crystal & symmetry & system & functional & remark & result & experiment \\
\hline
NbTiSr2O6 & No. 87 & - & AM05 & - & density of states N(E) averaged over approximately EF ± 0.2 eV 0.211 states/eV per atom & - \\
Sr4NiPtCu2P4 & Imm2 & -2% biaxial strain in the (001) plane & GGA-PBEsol & without LO-TO splitting & top zone-centre optical mode 353 cm-1 & - \\
Ga2Au2CaSr & No. 164 & uniaxial strain ∥ [1-100]: +0.75% & mBEEF & - & density of states N(E) averaged over approximately EF ± 0.2 eV 0.562 states/eV per atom; σ_uniaxial (tensile > 0) 1.285 GPa & - \\
hcp indium & No. 194 & - & BEEF-vdW & - & density of states N(E) averaged over approximately EF ± 0.2 eV 0.476 states/eV per atom; free-carrier plasma energy averaged over all directions 10.09 eV; free-carrier plasma energy in the ab plane 9.700 eV; c-axis Drude plasma frequency 10.83 eV; direction-averaged ρλ 7.200 10⁻¹⁶ Ω m²; basal-plane ρλ 7.771 10⁻¹⁶ Ω m² & In (I4/mmm): plasma energy 10.9 eV (unrestricted Drude plus two-Lorentz fit) \\
Yb6NbO12 & R-3 & - & MACE-MPA-0 (machine-learned potential) & - & frequency of the lowest Γ-point optical mode (negative values denote imaginary frequencies) 69.05 cm-1 & - \\
Pt5Cr & No. 189 & - & optB88-vdW & not the ground state & density of states N(E) averaged over approximately EF ± 0.2 eV 1.524 states/eV per atom; spin polarization near the Fermi level 54.10 %; maximum local spin moment 2.705 Bohr magnetons & - \\
Ca3Al2As4 & C2/c & -1.2% biaxial strain in the (010) plane & HSE & - & calculated direct band gap 1.668 eV; elastic strain energy 2.536 meV/atom; average in-plane stress (tensile positive) -1.435 GPa & - \\
ZnAuZr2 & No. 65 & - & HSE & - & atomic volume 19.1 A^3/atom & - \\
Pt2Nb & No. 139 & - & PET-OMat-S (machine-learned potential) & - & atomic volume 16.6 A^3/atom & Pt2Nb (Immm): volume 15.60 Å³/atom (diffraction) \\
NbTiGe & No. 129 & - & MS2 & - & density of states N(E) averaged over approximately EF ± 0.2 eV 0.604 states/eV per atom; energy difference ΔE with respect to the P-62m phase 78.19 meV/atom & - \\
A15 PdTi3 & - & - & N12 & - & density of states N(E) averaged over approximately EF ± 0.2 eV 1.383 states/eV per atom & - \\
MoV2TiO6 & No. 146 & - & PET-OMat-S (machine-learned potential) & without LO-TO splitting & top zone-centre optical mode 625 cm-1 & - \\
Cd2Y & Fd-3m & - & GGA-PBEsol & - & elastic stiffness constant C12 51.32 GPa; elastic stiffness constant C44 44.59 GPa; νH 0.271; polycrystalline longitudinal elastic wave velocity vl 4.112 km/s; S-wave velocity of the polycrystalline material 2.305 km/s; elastic Debye temperature θD 268.2 K & - \\
Ca2PCl & No. 166 & - & GGA-PBEsol & - & calculated band gap Eg 1.33 eV & - \\
β-indium monoselenide & - & - & optB88-vdW & - & frequency of the lowest Γ-point optical mode (negative values denote imaginary frequencies) 17.53 cm-1 & - \\
auric oxide & No. 43 & - & GGA-PBEsol & - & atomic volume 13.1 A^3/atom & volume 12.95 Å³/atom (diffraction) \\